Calculated properties

| Crystal | Space group | Theory | Calculated band gap [eV] | lab value |
|---|---|---|---|---|
| Ba3Ca2Ti2O9 | R-3m, #166 | HSE06 | 4.06 | - |
| Sr2LaNbO6 | R3 | r2SCANh | 5.20 | - |
| PtGeS | P2_13, #198 | HSE06 | 1.53 | - |
| CsPbCl3 | Cmcm | r2SCAN+rVV10 | 3.49 | - |
| SrEuFe4P4 | P4/mmm, #123 | r²SCAN | 0.00 | - |
| Na3Mn2Cl5F2 | C2/m, #12 | r2SCAN+U | 3.43 | - |
| Ag3Sb | P4/nmm | r²SCAN | 0.00 | Ag3Sb (phase not stated): band gap 0 eV (metallic, no gap) |
| B4 MgS | - | r²SCAN | 4.16 | - |
| LaPd2O4 | I4_1/a, #88 | PBE | 0.00 | - |
| ilmenite CdTiO3 | R-3, #148 | HSE06 | 4.66 | CdTiO3 (R-3): band gap 4.03 eV (film, 174.85 nm, UV-Vis transmission) |
| LiNbN2 | R-3m | r2SCAN+rVV10 | 1.16 | - |
| K2NaGaAs2 | Ibam, #72 | HSE06 | 1.61 | - |